First-principles data

AuCuAl2O4 in P-6m2, pressure: 9 GPa / DFT-PBEsol / calculated bandgap: 1.12 eV
GaBNP in P3m1 / PBE+SOC / volume: 12.0 Å³/atom
Pb6SnSe7 in I4/mmm, +1% [001] uniaxial strain / DFT-PBE / calculated bandgap: 0.19 eV
Ca3AsBiO7 in I4mm / PBE+D3(BJ) / electronic DOS in a window of about ±0.4 eV centered on the Fermi energy: 0.118 states/eV per atom
B2 ScRu in Pm-3m, +3% biaxial strain in the (111) plane, other dimensions held / DFT-PBEsol / minimum optical phonon frequency ω_min at the Γ point (imaginary modes negative): 193.9 cm-1
In3GaSe4 in P3m1, +0.5% [0001] uniaxial strain / PBE+D3(BJ) / minimum optical phonon frequency ω_min at the Γ point (imaginary modes negative): 18.43 cm-1
anti-CdCl2-type Cs2O, (0001) in-plane biaxial strain of -1% / DFT-PBEsol / minimum optical phonon frequency ω_min at the Γ point (imaginary modes negative): 51.00 cm-1 / relative permittivity εr (electronic contribution, averaged over directions): 4.712 / long-wavelength index of refraction (isotropic average): 2.171
Cd3WS6 in Fm-3m / DFT-HSE06 / calculated bandgap: 0.00 eV
Fe5Co4Pt in P4/mmm / DFT-PBEsol / magnetic moment: 2.10 μB/atom
KLiTa2O6 in R32 / DFT-PBE (remark: doubtful: it includes the strain energy of another functional's geometry) / ΔHf: -2.59 eV atom⁻¹
t-Se / PBE+D3 / volume: 26.0 Å³/atom; vs experimental value: volume = 27.26 Å³/atom (diffraction)
dhcp Pd in P63/mmc, +2% biaxial strain in the (0001) plane / DFT-PBE (remark: without LO-TO splitting) / highest-frequency Γ mode without LO–TO splitting: 211 cm-1
Pd3CuSn4 in P-3m1 / PET-OMat-S (machine-learned potential) / ΔHf: -0.39 eV atom⁻¹
Sc2InAlO6 in P-6m2 / DFT-PBEsol / hole effective mass (harmonic mean over directions): 1.280 m0
Co2NiSn2S2 in C2/m / DFT-PBE / ΔHf: -0.34 eV atom⁻¹
HfTiZr2Se8 in C222 / MACE-MPA-0 (machine-learned potential) / minimum optical phonon frequency ω_min at the Γ point (imaginary modes negative): -90.14 cm-1
TaVO5 in P21/m / DFT-PBE / volume: 13.3 Å³/atom; vs experimental value: TaVO5 (Pnma): volume = 16.19 Å³/atom (diffraction)
CdIn2GeO6 in R3 / DFT (LDA) (remark: doubtful: it includes the strain energy of another functional's geometry) / ΔHf: -1.79 eV atom⁻¹
NbSeTe, atomically thin sheet, -1% in-plane biaxial strain / DFT-PBEsol / average nearest-neighbor distance: 2.633 Å / vertical height h between the lowest and highest atoms: 3.913 Å / smallest first-neighbour distance of niobium: 2.558 Å / longest Nb bond length in the first coordination shell: 2.806 Å
SiSn in P63mc, +2% [1-100] uniaxial strain / GFN1-xTB (tight binding) / E(ε) − E(0): 2.027 meV/atom / longitudinal stress in uniaxial tension (+) or compression (−): 1.232 GPa
Zn2HgSeTe2 in I-4m2 / MACE-MPA-0 (machine-learned potential) / Voigt–Reuss–Hill shear modulus: 16.63 GPa / isotropic Young's modulus in the Voigt–Reuss–Hill (VRH) scheme: 44.15 GPa / C11: 71.78 GPa / C12: 21.60 GPa / C13: 36.31 GPa / C33: 52.05 GPa
HfSiC2 in R3m / DFT-r2SCAN / minimum optical phonon frequency ω_min at the Γ point (imaginary modes negative): 140.7 cm-1
TaWN2 in Imm2, (001) in-plane biaxial strain of +0.5% / PET-MAD-S 1.6 (machine-learned potential) / volume: 10.5 Å³/atom
SrCaTiZrO6 in F-43m / PET-MAD-S 1.6 (machine-learned potential) / volume: 12.8 Å³/atom